We ran r²SCAN+rVV10 on Sc-doped wurtzite AlN (25% of cations replaced), dopants in full columns along [0001] (σ = 0, Al36Sc12N48 supercell) and found that its ε⊥^S (static, E ⊥ c) is 9.10 and its static k value along c at fixed strain is 11.77. When an isolated Rh⁰–Ir⁰ atom pair (lowest electronic state found, relative to the separated-atom limit) is calculated with scalar-relativistic LDA (remark: not checked against measurements; lacks spin-orbit coupling, which matters here), the E_int at R = 1.1 Å is 143.7 eV, the E_int at R = 1.2 Å is 85.37 eV, the E_int at R = 1.3 Å is 49.56 eV, the E_int at R = 1.4 Å is 27.71 eV, the E_int at R = 1.5 Å is 14.30 eV and the E_int at R = 1.6 Å is 5.875 eV. When CsCl-type RuAl is calculated with optB88-vdW//rev-vdW-DF2, the E_form is -0.6 eV atom⁻¹. Experimentally, it has a formation enthalpy of -109 kJ/mol (calorimetry). We ran LAK on N on O's site in a stack of orthorhombic Hf0.5Zr0.5O2 between W(001) electrodes with 6.0 more O per nm² (at interface 1, in the electrode monolayer next to the oxide, with 1 W–defect and 2 Zr–defect bonds, 7.5×10¹³ cm⁻²) (remark: one site in one model; the defect moves or rebonds away from this site; includes another atom's leaving its site) and found that its Bader partial charge of N is -1.58 e. We ran HISS on Co at an interstitial site (Co_i) in 4H-SiC (total spin moment of 1 μB in the 0 charge state and 0 μB in the -1 charge state) (remark: one charge is never the lowest (negative U); this method missed its lab check) and found that its (0/−) level relative to the valence band maximum is 2.57 eV and its (0/−) level's depth below the conduction band minimum is 1.11 eV. We ran HSE06 hybrid DFT on nitrogen vacancy (V_N) in the vicinity of the SiO2/GaN(1-100) interface (GaN side of interface 2, depth 3.4 Å, 4 Ga first neighbours) (remark: one site in one model; this method missed its lab check; includes rebonding) and found that its mass-weighted atomic displacement on charge capture or emission, ΔQ (+3/+1) is 8.8 amu^½ Å. When SiH2Cl(ads) on TiSi2(111) (C54 phase, Si-terminated, precovered with CH3CH(CH3)O at 4.4 × 10¹⁴ cm⁻²) (simulation cell of 1.36 nm² in the surface plane) is calculated with RPBE//rev-vdW-DF2 (remark: the same calculation in rev-vdW-DF2 missed its lab check on clean surfaces; the surface itself rearranges; the layer has a lower arrangement that the search missed; the search may have missed a lower arrangement of the layer), the ΔE_form with SiH4, HCl and H2 gases as the energy reference is 1.16 eV and the change in E_ads with respect to the pristine surface (positive = less strongly bound) is 1.84 eV. We ran detailed balance with unit sticking on optB88-vdW//rev-vdW-DF2 on CH2CO* on Mo(321) (remark: the same calculation in rev-vdW-DF2 missed its lab check on binding energies) and found that its log10(kd/s⁻¹) for desorption at 200 °C is -12.3, its log10(kd/s⁻¹) for desorption at 300 °C is -7.0 and its log10(kd/s⁻¹) for desorption at 400 °C is -3.3. We ran transition-state theory on r²SCAN+rVV10 on a full inhibitor layer of octylphosphonic acid (bound by OctPO3H2 → OctPO3H2*) on amorphous Al2O3 surface with an OH density of 7.2 nm⁻² (in-plane cell area 1.11 nm², areal density of 4.5 molecules/nm²) (remark: this method missed its lab check on layers' densities and losses; one patch of a glass that a learned potential made; some protons have moved; the slab has a lower form) and found that its log10 of the first-order rate constant for molecular desorption in s⁻¹ at 150 °C is -1.0, its log10 of the first-order rate constant for molecular desorption in s⁻¹ at 250 °C is 3.5, its log10 of the first-order rate constant for molecular desorption in s⁻¹ at 350 °C is 6.6 and its log10 of the first-order rate constant for molecular desorption in s⁻¹ at 450 °C is 8.8. When the reaction Hf-N-H* + TaCl5 → Hf-N-TaCl4* + HCl (next cycle's ligand exchange; following N-H* + HfCl4 → N-HfCl3* + HCl and then N-HfCl3* + NH3 → N-HfCl2(NH2)* + HCl and then N-HfCl2(NH2)* + NH3 → N-HfCl(NH2)2* + HCl and then N-HfCl(NH2)2* + NH3 → N-Hf(NH2)3* + HCl; the grafted Hf is bonded to one N and two NH2 of the surface) on β-Si3N4 (0001) surface with NH2 and NH densities of 6.0 and 6.0 nm⁻², respectively (1.50 nm² slab cell) is calculated with r²SCAN+rVV10 (remark: not checked against measurements; other bonds change too), the ΔE_ads before reaction (negative if bound) is -2.68 eV. When a C atom (in C4H10AlO; bonded to H, O and 2 C) of reacted AlMe2(OiPr) (split into C4H10AlO (on Si) and CH3 (on Si)) on adsorbate-free Si(100) with buckled Si-Si dimers in a p(2×2) arrangement (at a coverage of 0.85/nm²) is calculated with PBEsol ΔSCF on r²SCAN+rVV10 geometries (remark: not checked against measurements; other products may be lower; less sure, as electrons probably drifted into a level that the hole pulls down), the shift in carbon 1s binding energy from that of carbon bonded to H, O and 2 C in an isolated AlMe2(OiPr) molecule is 0.19 eV. When the reaction MoCl5 → MoCl4* + Cl* at a full inhibitor layer of trimethoxy(propyl)silane (bound by Si(nPr)(OMe)3 + H* → SiC5H13O2* + CH4O; 2.3 per nm²) on m-ZrO2(-111) hydroxylated with 4.5 bridging OH nm⁻² (lateral cell area: 1.33 nm²) is calculated with r²SCAN+rVV10 (remark: not checked against measurements; a surface atom is drawn up, over an unknown barrier; other bonds change too), the ΔE_rxn (separated reactants → adsorbed products) is -0.13 eV. We ran r2SCAN meta-GGA on CaF2 in Fm-3m (fluorite-type structure, in shear on (001) along [110], other stresses relaxed) (remark: past the first instability in r2SCAN) and found that its relative volume change at 21% shear strain is 1.9 %, its relative volume change at 24.5% shear strain is 2.7 %, its relative volume change at 26.1% shear strain is 3.2 %, its relative volume change at 28% shear strain is 3.8 % and its relative volume change at 31.5% shear strain is 5.3 %. When Ta2AlC MAX phase in No. 194 (J ⟂ [11-20] within the (0001) surface plane, single crystal, Fuchs-Sondheimer-type diffuse surfaces with p = 0) is calculated with r²SCAN + a Boltzmann size-effect model (remark: not checked against measurements; its bulk resistivity comes from a calculation that missed its lab check), the 295 K resistivity of a square nanowire, 5 nm × 5 nm cross-section is 26.9 μΩ·cm, the 295 K resistivity of a square nanowire, 10 nm × 10 nm cross-section is 18.2 μΩ·cm and the 295 K resistivity of a square nanowire, 20 nm × 20 nm cross-section is 13.7 μΩ·cm. When the solute Au on the (0001) surface of Ru in P63/mmc (unreconstructed, with the B step (close-packed, with a triangular microfacet), on the vicinal (01-19) surface with terraces 10.5 Å wide on average, between A and B steps in turn, one Au per 8.1 Å of step, relative to Au in place of a top-layer Ru atom in the terrace's middle) is calculated with RPBE on rescaled PBEsol geometries (remark: not checked against measurements; a single point with large forces left, so relaxing it would change the energy), the site energy E_site of an impurity substituting for a host Ru atom in the step-edge row is -0.20 eV, the relative energy of the solute on a first-layer Ru lattice site at the base of the step is 1.07 eV, the relative energy of the step-bound adatom configuration (additional Ru atom taken at the bulk energy per atom) is -0.12 eV and the E_site (solute adatom on the terrace, μ_Ru = E_bulk per atom) is 0.23 eV. When H interstitial in amorphous In-Ga-Zn-O (In:Ga:Zn = 2:3:1) (charge +1, hydroxyl O bonded to Ga at 1.88 and 1.95 Å, next O at 1.53 Å from H) is calculated with r2SCAN meta-GGA (remark: a learned potential made the glass; this method's wavenumbers just missed their lab check), the calculated harmonic O-H stretch frequency is 2813 1/cm, the d(O–H) is 1.011 Å and the q_Bader(H) is 0.63 e.